First-principles data

Formula  Space group  Theory  Cell volume per atom [Å3/atom]  measured
Mn  Fm$\bar{3}$m, #225  MEAM (force field)  12.5  Mn (I-43m): volume 12.20 Å³/atom (diffraction)
ordered Ta$_{0.8}$Nb$_{0.2}$C  C2/m, #12  PBE  11.2  -
YScGaAlN$_4$  P2/m, #10  PBE  11.7  -
rhombohedral perovskite LaGaO$_3$  -  PBEsol  11.7  volume 11.91 Å³/atom (diffraction)
MgScGaO$_4$  R3m, #160  SevenNet-l3i5 (machine-learned potential)  11.6  -
Si7C  P-43m  GFN1-xTB (tight binding)  18.9  -
Si  Cmcm  r2SCAN  20.2  Si (Fd-3m): volume 20.02 Å³/atom (298 K, diffraction)
ordered Cs$_{0.5}$Rb$_{0.5}$Sb$_2$S$_4$  P1, #1  PBE  30.9  -
ordered Si$_{0.5}$Ge$_{0.5}$  Fm$\bar{3}$m, #225  PBEsol  17.3  -
VWMoSi$_6$  Fmm2, #42  PBE  13.4  -
cubic K$_2$SiF$_6$  Fm$\bar{3}$m, #225  SevenNet-0 (machine-learned potential)  15.7  volume 14.99 Å³/atom (diffraction)
Al$_2$Cu  P2/m, #10  PBEsol  14.3  Al2Cu (I4/mcm): volume 14.96 Å³/atom (diffraction)
fcc In  -  r2SCAN+D4  25.8  In (I4/mmm): volume 26.14 Å³/atom (diffraction)
2H-CuAlO2  P63/mmc  PBEsol  10.0  volume 9.99 Å³/atom (diffraction)
ScInGaN$_3$  P3m1, #156  PET-OMat-S+D3(BJ) (machine-learned potential)  11.2  -
GaSe  P-1  PBE+D3(BJ)  23.9  GaSe (P63/mmc): volume 24.13 Å³/atom (diffraction)
W$_3$Ge$_2$Si$_4$  C2/m, #12  PBEsol  13.9  -
NaMoO$_2$  R$\bar{3}$m, #166  PBEsol  10.2  -
ordered Si$_{0.5}$Ge$_{0.1}$Sn$_{0.4}$  P1, #1  r2SCAN+SOC  25.7  -
ordered Sc$_{0.4}$In$_{0.2}$Al$_{0.2}$Ga$_{0.2}$N  Imm2, #44  PBEsol  10.6  -
ordered GeS$_{1.25}$Se$_{0.75}$  Cm, #8  SevenNet-l3i5 (machine-learned potential)  21.6  -
SnSi4C5  Cm  LDA  11.2  -
PdPt$_3$Ge$_2$Si$_2$  Pm, #6  PBEsol  15.5  -
Ge2Sb2SeTe4  Cm  r2SCAN  31.2  -
pyrite-type MgTe2  Pa-3  PBEsol  28.5  volume 28.89 Å³/atom (diffraction)
ordered Hf$_{0.5}$Zr$_{0.5}$GeO$_4$  I$\bar{4}$m2, #119  SevenNet-l3i5 (machine-learned potential)  12.0  -
ordered Hf$_{0.25}$Zr$_{0.75}$N  Pm$\bar{3}$m, #221  PET-OMat-S (machine-learned potential)  12.0  -
ordered Na$_{0.5}$Li$_{0.5}$TaO$_3$  Cmmm, #65  MACE-MPA-0 (machine-learned potential)  12.0  -
ordered Sn$_{0.125}$Ge$_{0.25}$Si$_{0.625}$  Cm, #8  PBEsol  22.2  -
CaCo$_2$S$_4$  Fd$\bar{3}$m, #227  LDA  17.3  -
NiIr  P4/mmm  PBEsol  12.3  -
Ba2BiTaO6  C2/m  PBE  16.1  -